{"compound": "Ti4AlC3", "space_group": "P63/mmc", "method": "DFT-r2SCAN", "compression modulus [GPa]": 183}
{"compound": "Ag₂InGaTe₂Se₂", "space_group": "C2", "method": "DFT-r2SCAN", "compression modulus [GPa]": 47}
{"compound": "Ag₂CdGeTe₃Se", "space_group": "Cm", "method": "r2SCAN+rVV10", "compression modulus [GPa]": 45}
{"compound": "Ti₄SiC₃", "space_group": "R-3m", "method": "DFT-r2SCAN", "compression modulus [GPa]": 199}
{"compound": "CuAmO₂", "space_group": "P6₃/mmc", "method": "r2SCAN+U", "compression modulus [GPa]": 113}
{"compound": "Ag₂AsS₃", "space_group": "Cm", "method": "DFT-r2SCAN", "compression modulus [GPa]": 47}
{"compound": "Mg₂NiCuGeP", "space_group": "Pmm2", "method": "DFT-PBEsol", "compression modulus [GPa]": 97}
{"compound": "RbKNaAlH₂F₄", "space_group": "P4₂/mmc", "method": "DFT-r2SCAN", "compression modulus [GPa]": 43}
{"compound": "Co₃Ni₄Si₁₃As", "space_group": "R3", "method": "DFT-r2SCAN", "compression modulus [GPa]": 171}
{"compound": "SrAlH5", "space_group": "P212121", "method": "r2SCAN+rVV10", "compression modulus [GPa]": 44}
{"compound": "Zr₂MoN₂", "space_group": "P4/nmm", "method": "DFT-PBEsol", "compression modulus [GPa]": 267}
{"compound": "paramontroseite VO2", "space_group": "Pnma", "experimental value": "VO2 (monoclinic M1, P21/c): bulk modulus = 213 GPa (300 K, high-pressure powder XRD)", "method": "DFT-r2SCAN", "compression modulus [GPa]": 88}
{"compound": "TaNiPt₂", "space_group": "I4/mmm", "method": "DFT-r2SCAN", "compression modulus [GPa]": 276}
{"compound": "Be₂AlCN", "space_group": "R3m", "method": "DFT-r2SCAN", "compression modulus [GPa]": 201}
{"compound": "ZrRuRhAl", "space_group": "F-43m", "method": "DFT-r2SCAN", "compression modulus [GPa]": 205}
{"compound": "ReB₂S₄", "space_group": "P-1", "method": "r2SCAN+rVV10", "compression modulus [GPa]": 56}